Calculated properties

Formula; Space group; System; experiment; Theory; Remark; Result
ordered BeZnS₀.₅Te₁.₅; Pm, #6; -; -; DFT-r2SCAN; -; min. optical phonon freq. at Γ (imag. as negative) 54.67 cm^-1
In₂MgTe₄; P4̄2m, #111; -; -; DFT-PBEsol; doubtful; "average ε_∞ 9.461; average lattice thermal conductivity at 300 K 2.690 W/m-K; basal-plane (⊥ c) lattice thermal conductivity at T = 300 K 3.109 W/m-K; κ_L along the c axis at 300 K 1.852 W/m-K; κ_l,avg (300 K, no isotope scattering) 2.723 W/m-K; n_∞ (orientational average) 3.076"
HgZn4SSe4; R3m; +1% biaxial strain in the (10-10) plane, other dimensions held; -; MACE-MPA-0 (machine-learned potential); without LO-TO splitting; highest optical phonon frequency at Γ 286 cm^-1
SnZnCa; P6₃mc, #186; 0.5 GPa; SnZnCa (P63mc) at ambient pressure: volume 23.86 Å³/atom (diffraction); MS2; -; average volume per atom 23.0 Å^3/atom
Ca₃N₂; P3̄m1, #164; +2.4% biaxial (101̄0) strain at constant perpendicular cell length; -; DFT-HSE06; -; min. optical phonon freq. at Γ (imag. as negative) 109.4 cm^-1
AgTiBr₆; P1̄, #2; -; -; DFT-PBEsol; without LO-TO splitting; highest optical phonon frequency at Γ 303 cm^-1
Ruddlesden-Popper ZrBa₂O₄; I4/mmm, #139; 9 GPa; -; SOGGA; -; "min. optical phonon freq. at Γ (imag. as negative) 97.70 cm^-1; average ε_∞ 4.680; n_∞ (orientational average) 2.163; refractive index difference n_e − n_o 0.051"
Na2Al2SSe3; C2; -; -; DFT-PBEsol; -; total (electronic + ionic) dielectric constant 8.4
Si5C; P3m1; at 4 GPa; -; GFN1-xTB (tight binding); -; theoretical VBM–CBM gap 0.00 eV
AlZn₃Sc₄; R3̄m, #166; -; -; DFT-PBEsol; -; K_0 83 GPa
Zn₂TiMg; Fm3̄m, #225; -; -; PBEsol+DMFT; -; "max. long-lived d moment (PM state) 0.353 μB; largest instantaneous d-electron local moment 1.857 μB; quasiparticle mass renormalisation 1.287"
NaCl-type MgSe; -; -3% biaxial (001) strain at constant perpendicular cell length; -; PET-OMAD-S (machine-learned potential); -; "E(ε) − E(0) 20.21 meV/atom; average in-plane stress (tensile positive) -5.820 GPa"
HgCdC4N4S4; I-4; +1.5% uniaxial strain along [100]; unstrained HgCdC4N4S4 (I-4): band gap 3.27 eV; SCAN0; -; theoretical VBM–CBM gap 4.43 eV
Cu₃BaO₄; Cmmm, #65; +2% (010) biaxial strain; -; PET-OMat-S (machine-learned potential); -; min. optical phonon freq. at Γ (imag. as negative) 90.11 cm^-1
Sn₅GeSi₃C₃; Cm, #8; +1% (010) biaxial strain; -; CHGNet 0.3.0 (machine-learned potential); -; average volume per atom 20.6 Å^3/atom
AlN; Fm-3m; -; "AlN (P63mc): longitudinal speed of sound 10.4 km/s, transverse speed of sound 6.4 km/s (from the single-crystal elastic constants); AlN (wurtzite, P63mc): Debye temperature 950 K (0 K, calorimetric)"; DFT-PBEsol; -; "longitudinal sound velocity v_l (polycrystalline) 11.74 km/s; polycrystalline transverse sound velocity 7.439 km/s; Debye temperature (elastic) 1203 K"